Calculated properties

compound	space group	system	theory	remark	result	measured
CSe2	Cmce	at 6 GPa	r2SCAN+rVV10	-	average volume per atom 20.9 Å^3/atom	-
AsIrTe	Pca21	-2.25% uniaxial strain along [010]	PET-MAD-S 1.6 (machine-learned potential)	-	average volume per atom 19.7 Å^3/atom	-
Co6Ge6Ti	P6/mmm	-3% uniaxial strain along [11-20], other dimensions held	PBEsol	doubtful: the average over energy may be far from the value at the Fermi level itself, and can even change the other way	electronic density of states near the Fermi level (within about 0.4 eV) 0.778 states/eV per atom	-
CuEuFS	P4/nmm	-1% uniaxial strain along [001]	TASK	-	magnetization M 1.75 μB per atom	-
GeIn4Sb2Te	I-42m	-	HSE06	-	E_f -0.22 eV/atom	-
Al3As2In4P5	R3m	-	r2SCAN	-	harmonic mean of the directional hole effective masses 0.289 m0	-
Cd5MgS3Te3	Cm	-	mTASK	-	harmonic mean of the directional hole effective masses 0.501 m0	-
CoTe3Y4	Cmmm	-	SevenNet-l3i5 (machine-learned potential)	-	average volume per atom 28.4 Å^3/atom	-
MgZrPd2	P63/mmc	-	PBEsol	-	polycrystalline shear wave velocity 2.304 km s⁻¹; Debye characteristic temperature from elastic data 297.2 K	-
C4MoSiW2	P3m1	P3m1 order with 20% unlike pairs	PBEsol+DMFT	-	largest persistent d-electron local moment in the paramagnet 0.176 μB; largest instantaneous d-electron local moment 1.758 μB; quasiparticle mass enhancement 1.067	-
Hg2MgMn3Te6	C2	-	PET-OMat-S (machine-learned potential)	-	lowest Γ-point phonon frequency excluding acoustic modes (imaginary reported as negative) 23.14 cm⁻¹	-
Ga2MgRh4V	P4/mmm	-	PBEsol	-	average volume per atom 13.6 Å^3/atom	-
FeO6Ti2Zn	R3	-	r2SCAN	-	largest single-site spin moment (m_max) 3.679 μB	-
MnBPb	P21/m	spins parallel	PBEsol	-	magnetization M 0.73 μB per atom	-
AlBiS	Pnma	-	r2SCAN	-	index of refraction n for 589 nm light 2.960; k at 589 nm 0.921; index of refraction n for 193 nm light 1.680; k at 193 nm 1.901	-
Se6Sn2Ti	-	atomically thin sheet, +4% biaxial strain in its plane	r2SCAN	-	electron affinity χ 5.87 eV	-
NaCl-type CdSe	-	-	HSE06+D3(BJ)	-	average volume per atom 21.9 Å^3/atom	CdSe (P63mc): volume = 28.05 Å³/atom (diffraction)
Nb3Ta2Ti2	R-3m	-	OFR2	-	electronic density of states near the Fermi level (within about 0.2 eV) 1.709 states/eV per atom	-
wolframite-type MgO4W	-	+1% biaxial strain in the (001) plane	GW (G₀W₀@r2SCAN)	-	calculated Eg^dir 5.433 eV	MgO4W (P2/c): optical gap = 4.17 eV (at an unstated temperature, by ultraviolet–visible spectroscopy, on a sample made by solid-state reaction)
B2 CoFe	-	-	PBEsol	-	length of lattice vector a 2.801 Å; ρ 8.677 g/cc; average distance from each atom to its closest neighbor 2.425 Å	a = 2.86 Å (wairauite), density = 8.2 g/cm³ (wairauite)
CuInSb	I4mm	-	HSE06+D3(BJ)	-	calculated band gap 0.00 eV	-
ordered In0.25Al0.75As0.75P0.25	Amm2	+3% shear strain between [100] and [001]	GFN1-xTB (tight binding)	doubtful: the cells may differ in a second way, such as a distortion that only some of them made, so their differences needn't come from the stated change	elastic strain energy -5.366 meV per atom; shear stress τ 0.169 GPa	-
AgAl2Cu2Ni3	Pmmm	-	EAM (force field)	without LO-TO splitting	highest phonon wavenumber at q = 0 (without LO–TO splitting) 291 cm⁻¹	-
Hg6SSe2Te3	Pmm2	-	HSE06	-	calculated band gap 0.00 eV	-